Calculated properties

When the 197Au Mössbauer spectrum of YRh2Au (P4/mmm) is calculated with r2SCAN, the ΔEQ(Au) is -1.56 mm/s, the EFG tensor eigenvalue Vzz for Au is -14.7 ×10²¹ V/m² and the EFG asymmetry (Au) is 0.00.
We ran r2SCAN on iridium-193 Mössbauer spectra of Ti₃RuIr₂ (P4/mmm) and found that its ΔEQ(Ir) is -0.18 mm/s, its EFG tensor eigenvalue Vzz for Ir is -1.18 ×10²¹ V/m² and its EFG asymmetry (Ir) is 0.00.
We ran r2SCAN0 on rock-salt niobium monocarbide (Fm3̄m) and found that its formation energy is -0.70 eV per atom. Experimentally, it has a formation enthalpy of -33.7 kcal/mol, or -0.731 eV/atom (B1, 298 K).
When ZnGa₂Se₃S (P1) is calculated with r2SCAN, the Zn RMS displacement per axis at 298 K is 0.110 angstrom, the Ga RMS displacement per axis at 298 K is 0.099 angstrom, the Se RMS displacement per axis at 298 K is 0.097 angstrom and the S RMS displacement per axis at 298 K is 0.099 angstrom.
We ran r2SCAN+SOC on TlMnCrCl₆ (P312) and found that its magnetocrystalline anisotropy constant is -0.047 MJ/m³ and its MAE is -0.035 meV per magnetic atom.
We ran r2SCAN on VRh₄Zn₂Sn (P4/mmm) and found that its Neel temperature is 96 K, its TMF is 117 K, its asymptotic Curie temperature is -45 K and its bandwidth of spin-wave excitations is 58 meV.
When barium orthovanadate (Ba₃V₂O₈) (R3̄m) (using the r²SCAN-relaxed structure) is calculated with evGW0, the computed minimum direct band gap is 6.65 eV. Experiment gives it a band gap of 3.8 eV (powder, diffuse reflectance).
We ran r2SCAN on NbIr₂Zn (I4/mmm) and found that its magnitude of the Ir quadrupole coupling constant is 206 MHz, its highest nuclear quadrupole resonance frequency of iridium is 103 MHz, its magnitude of the Zn quadrupole coupling constant is 0.122 MHz and its highest nuclear quadrupole resonance frequency of zinc is 0.037 MHz.
We ran r2SCAN+rVV10 on the tetragonal TaP(001)/rhombohedral ZnSnF₆(011̄2) interface (remark: this method failed a lab check: work of separation) and found that its work of separation per unit area is 1.27 J/m².
When HfMnRhPt (I4̄m2) is calculated with r2SCAN+SOC, the μ_orb of Rh (spins ∥ a) is 0.026 μ_B and the μ_orb of Pt (spins ∥ a) is 0.035 μ_B.
We ran HSE06+SOC on valence-band holes in Rb₃(B₁₂H₁₂)Cl (R3̄m) (remark: The holes are so heavy that they may hop rather than move in bands, which the calculation assumes) and found that its Seebeck coefficient at 600 K and a carrier concentration of 1e+18 cm⁻³ is 807 μV K⁻¹, its Seebeck coefficient at 600 K and a carrier concentration of 1e+19 cm⁻³ is 608 μV K⁻¹, its Seebeck coefficient at 600 K and a carrier concentration of 1e+20 cm⁻³ is 410 μV K⁻¹ and its Seebeck coefficient at 600 K and a carrier concentration of 1e+21 cm⁻³ is 212 μV K⁻¹.
We ran r2SCAN+SOC on VFeRh4Zn2 (P4/mmm) and found that its orbital moment per V atom (M ∥ c) is 0.019 μ_B, its orbital moment per Fe atom (M ∥ c) is 0.059 μ_B, its orbital moment per Rh atom (M ∥ c) is 0.016 μ_B, its μ_orb of V (spins ∥ a) is 0.018 μ_B, its μ_orb of Fe (spins ∥ a) is 0.061 μ_B and its μ_orb of Rh (spins ∥ a) is 0.017 μ_B.
When Sr replacing La adjacent to Sr replacing La in rhombohedral LAO (R3̄c) is calculated with HSE06 (remark: the host may rearrange around Sr_La–Sr_La(+2)), the pair binding energy ((Sr_{La}–Sr_{La})²⁺ from Sr_{La}⁺ + Sr_{La}⁺, > 0 is attractive) is 0.20 eV.
When PtB (R-3m) is calculated with r2SCAN, the lowest plasmon frequency is 22.10 eV and the width of the energy range where the principal components of Re ε differ in sign is 0.00 eV.
We ran r2SCAN on calcium dodecahydro-closo-dodecaborate (CaB₁₂H₁₂) (C2/c) (evaluated at temperature T = 300 K) and found that its phonon thermal conductivity in the a direction inside one 100 nm grain is 0.48 W/m·K, its κL along b in a single 100 nm grain is 0.56 W/m·K and its phonon thermal conductivity in the c direction inside one 100 nm grain is 0.36 W/m·K.
We ran r2SCAN on Ag₂AuZn₃ (Fmmm) and found that its EFG tensor eigenvalue Vzz for Au is 8.55 ×10²¹ V/m², its EFG asymmetry (Au) is 0.36, its magnitude of the Au quadrupole coupling constant is 113 MHz and its highest nuclear quadrupole resonance frequency of gold is 57.7 MHz.
We ran PBE0 on Nb replacing Hf adjacent to interstitial O in m-hafnia (remark: Nb_Hf–O_i(+1) is lower with its parts further apart) and found that its pair binding energy ((Nb_{Hf}–Oᵢ)⁺ from Nb_{Hf}⁺ + Oᵢ⁰, > 0 is attractive) is -0.14 eV.
When valence-band holes in TlScMo₂O₈ (P3̄m1) is calculated with HSE06+SOC, the Seebeck coefficient at room temperature and a carrier concentration of 1e+18 cm⁻³ is 644 μV K⁻¹, the Seebeck coefficient at room temperature and a carrier concentration of 1e+19 cm⁻³ is 447 μV K⁻¹, the Seebeck coefficient at room temperature and a carrier concentration of 1e+20 cm⁻³ is 262 μV K⁻¹ and the Seebeck coefficient at room temperature and a carrier concentration of 1e+21 cm⁻³ is 117 μV K⁻¹.
We ran r2SCAN+SOC on C₄H₁₄MnN₈O₆ (P1̄) and found that its magnetocrystalline anisotropy constant is 0.0080 MJ/m³ and its MAE is 0.015 meV per magnetic atom.
We ran r2SCAN on gold-197 Mössbauer spectra of CuAuSb (P4/nmm) and found that its ΔEQ(Au) is -0.41 mm/s, its EFG tensor eigenvalue Vzz for Au is -3.84 ×10²¹ V/m² and its EFG asymmetry (Au) is 0.00.
When V2CoRh9 (P4/mmm) is calculated with r2SCAN, the EFG tensor eigenvalue Vzz for V is -0.04 ×10²¹ V/m², the EFG tensor eigenvalue Vzz for Co is -4.28 ×10²¹ V/m², the EFG asymmetry (Co) is 0.27, the magnitude of the Co quadrupole coupling constant is 43.5 MHz and the highest nuclear quadrupole resonance frequency of cobalt is 9.25 MHz.
We ran r2SCAN+SOC on V2MoRh (Cmcm) and found that its magnetocrystalline anisotropy constant is 0.15 MJ/m³ and its MAE is 0.017 meV per magnetic atom.
We ran r2SCAN on Hf4Ir2Cu3 (P-3m1) and found that its EFG tensor eigenvalue Vzz for Ir is 4.72 ×10²¹ V/m², its EFG asymmetry (Ir) is 0.00, its magnitude of the Ir quadrupole coupling constant is 93.2 MHz and its highest nuclear quadrupole resonance frequency of iridium is 46.6 MHz.
When rhombohedral La₂Ni₇ is calculated with r2SCAN+SOC, the magnetocrystalline anisotropy constant is 0.040 MJ/m³ and the MAE is 0.0094 meV per magnetic atom.